Simulation summary

Mo3Co4Ni5 (P4/mmm, No. 123), -2.25% uniaxial strain parallel to [110] by DFT-r2SCAN → cell length a 3.524 Å, length of lattice vector c 11.00 Å, density ρ 9.937 g/cm^3, average distance from each atom to its closest neighbor 2.458 Å, shortest Ni–neighbor distance in the first coordination shell 2.458 Å, maximum first-shell Ni–neighbour separation r_max 2.597 Å
NaO (Cmce) by DFT-PBEsol → cell length a 6.014 Å, unit-cell parameter b 6.155 Å, length of lattice vector c 5.597 Å, density ρ 2.500 g/cm^3, average distance from each atom to its closest neighbor 1.929 Å [experiment: NaO (hexagonal, P-62m): density = 2.55 g/cm³]
SrAlGeH (P3m1, No. 156) by DFT-r2SCAN → cell length a 4.239 Å, length of lattice vector c 4.991 Å, density ρ 4.025 g/cm^3, average distance from each atom to its closest neighbor 2.117 Å, shortest H–neighbor distance in the first coordination shell 1.728 Å, maximum first-shell H–neighbour separation r_max 1.728 Å [experiment: a = 4.244 Å (powder diffraction)]
GaAl5As4Sb2 (P3m1) by DFT-HSE06 → cell length a 4.118 Å, length of lattice vector c 20.38 Å, density ρ 4.149 g/cm^3, average distance from each atom to its closest neighbor 2.504 Å, shortest Sb–neighbor distance in the first coordination shell 2.589 Å, maximum first-shell Sb–neighbour separation r_max 2.666 Å
SnMo3Se6Te2 (P3m1), at 4.5 GPa by r²SCAN+rVV10 → cell length a 3.426 Å, length of lattice vector c 24.96 Å, density ρ 7.430 g/cm^3, average distance from each atom to its closest neighbor 2.614 Å, average distance from the Mo site to its 6 nearest neighbors 2.575 Å
Hf3TiPt6 (Amm2, No. 38), under biaxial strain of +1% in the (001) plane by DFT-r2SCAN → cell length a 4.891 Å, unit-cell parameter b 4.893 Å, length of lattice vector c 14.47 Å, density ρ 16.82 g/cm^3, average distance from each atom to its closest neighbor 2.726 Å, shortest Ti–neighbor distance in the first coordination shell 2.690 Å
Sr2Cu3O5 (Immm, No. 71), under biaxial strain of -2.25% in the (001) plane by DFT-r2SCAN → cell length a 3.351 Å, unit-cell parameter b 3.829 Å, length of lattice vector c 18.89 Å, density ρ 6.110 g/cm^3, average distance from each atom to its closest neighbor 2.050 Å, shortest O–neighbor distance in the first coordination shell 1.915 Å
Y8Pd (P-62m, No. 189) by DFT-r2SCAN → cell length a 9.208 Å, length of lattice vector c 3.742 Å, density ρ 4.942 g/cm^3, average distance from each atom to its closest neighbor 3.186 Å, shortest Y–neighbor distance in the first coordination shell 2.923 Å, maximum first-shell Y–neighbour separation r_max 3.831 Å
SrCoPdO6 (P-31m, No. 162) by DFT-r2SCAN → cell length a 4.998 Å, length of lattice vector c 10.87 Å, density ρ 4.930 g/cm^3, average distance from each atom to its closest neighbor 1.961 Å, shortest Co–neighbor distance in the first coordination shell 1.845 Å, maximum first-shell Co–neighbour separation r_max 1.845 Å
Si5Ge3C2 (Cm, No. 8) by DFT-r2SCAN → cell length a 12.01 Å, unit-cell parameter b 3.571 Å, length of lattice vector c 8.855 Å, density ρ 3.853 g/cm^3, average distance from each atom to its closest neighbor 2.039 Å, angle β between the conventional lattice vectors a and c 119.8 °
H4MnO2Cl2 (C2/m, No. 12) by DFT-r2SCAN (remark: not the ground state) → cell length a 7.341 Å, unit-cell parameter b 8.651 Å, length of lattice vector c 3.685 Å, density ρ 2.324 g/cm^3, average distance from each atom to its closest neighbor 1.378 Å, angle β between the conventional lattice vectors a and c 98.83 ° [experiment: a = 7.406, b = 8.803, c = 3.688 Å (298 K, X-ray powder diffraction, on the paper's own axes), density = 2.272 g/cm³ (pycnometry)]
Au6Mn5 (Immm, No. 71), P = 16 GPa by DFT-PBEsol → cell length a 4.184 Å, unit-cell parameter b 6.251 Å, length of lattice vector c 12.23 Å, density ρ 15.12 g/cm^3, average distance from each atom to its closest neighbor 2.579 Å, shortest Au–neighbor distance in the first coordination shell 2.521 Å
NbW3S3Se5 (P3m1, No. 156), under biaxial strain of -1% in the (0001) plane by r²SCAN+D3(BJ) → cell length a 3.259 Å, length of lattice vector c 25.46 Å, density ρ 8.053 g/cm^3, average distance from each atom to its closest neighbor 2.487 Å, shortest Se–neighbor distance in the first coordination shell 2.521 Å, maximum first-shell Se–neighbour separation r_max 2.531 Å
CO2 (Pbcn, No. 60) by r²SCAN+rVV10 (remark: doubtful) → cell length a 4.730 Å, unit-cell parameter b 6.174 Å
C7H3ClN2O2 (P-1, No. 2) by HSE06+D3 → cell length a 7.163 Å, unit-cell parameter b 7.724 Å, length of lattice vector c 7.717 Å, density ρ 1.595 g/cm^3, average distance from each atom to its closest neighbor 1.222 Å, shortest H–neighbor distance in the first coordination shell 1.080 Å [experiment: a = 7.226, b = 7.761, c = 7.797 Å (single crystal, 294 K, single-crystal X-ray diffraction, on the paper's own axes)]
Sn2GeS6 (R-3, No. 148), P = 3 GPa by r²SCAN+rVV10 → cell length a 6.144 Å, length of lattice vector c 16.78 Å, density ρ 4.564 g/cm^3, average distance from each atom to its closest neighbor 2.442 Å, shortest Ge–neighbor distance in the first coordination shell 2.413 Å, maximum first-shell Ge–neighbour separation r_max 2.413 Å